Calculated properties

We ran DFT-LDA on KZn2BSe3Cl2 [R32, No. 155] and found that its formation energy is -0.80 eV per atom. When InTlAl3Sb5 [Imm2, No. 44] is calculated with GGA-PBEsol, the formation energy is -0.04 eV per atom. We ran HSE on K4NaAg3O4 [I-42m, No. 121] (remark: doubtful: it includes the strain energy of another functional's geometry) and found that its energy of mixing from KNaO and KAgO in the P4/nmm structure is -2.795 meV/atom. We ran MACE-MPA-0 (machine-learned potential) on FeRhAl2 [P4/mmm] and found that its lowest optical phonon at the zone centre (negative if imaginary) is 152.0 cm⁻¹. When GaAl3P3Sb [Cm] (-3% uniaxial strain along [010], other dimensions held) is calculated with HSE, the calculated smallest direct gap is 0.866 eV, the energy relative to the unstrained cell is 9.492 meV/atom and the uniaxial stress, positive in tension is -4.613 GPa. We ran DD-r2SCANH on wurtzite BeO [P6_3mc, No. 186] (pressure: 6 GPa) and found that its calculated smallest direct gap is 11.82 eV. Experimentally, BeO (wurtzite, P63mc) at ambient pressure has a band gap of 10.6 eV. We ran r2SCAN+rVV10 on CrSn2 [P6_222, No. 180] (remark: not the ground state; doubtful: it includes the strain energy of another functional's geometry) and found that its formation energy is 0.26 eV per atom. When AgC2N3 [Pnma, No. 62] (+2% (001) biaxial strain) is calculated with r²SCAN (remark: without LO-TO splitting), the highest zone-center phonon is 2351 cm⁻¹. We ran r2SCAN-L on Ge3Si [P-4m2] and found that its calculated smallest direct gap is 0.889 eV. We ran SevenNet-l3i5 (machine-learned potential) on Ba3AlO4F [I4/mcm, No. 140] and found that its lowest optical phonon at the zone centre (negative if imaginary) is 23.34 cm⁻¹. We ran HSE on CaCuB [P-6m2, No. 187] and found that its density of states within about 0.2 eV of the Fermi level is 0.543 states/eV per atom. When In2BiSb3Te2 [P1, No. 1] is calculated with GGA-PBEsol, the mean distance from Bi to its 6 nearest neighbours is 3.166 Å. When La3Y3Li3Mg2Al [Imm2] is calculated with GGA-PBEsol, the volume is 26.9 Å³ per atom. We ran PET-MAD-S 1.6 (machine-learned potential) on tetragonal SrTiO3 [I4/mcm] (+1% uniaxial strain along [100]) and found that its energy relative to the unstrained cell is 0.996 meV/atom and its uniaxial stress, positive in tension is 2.668 GPa. When HfN [P-62m, No. 189] is calculated with GGA-PBEsol, the lowest optical phonon at the zone centre (negative if imaginary) is 106.3 cm⁻¹. We ran SevenNet-l3i5 (machine-learned potential) on Au4GeBi2S [I4/mmm] and found that its formation energy is 0.09 eV per atom.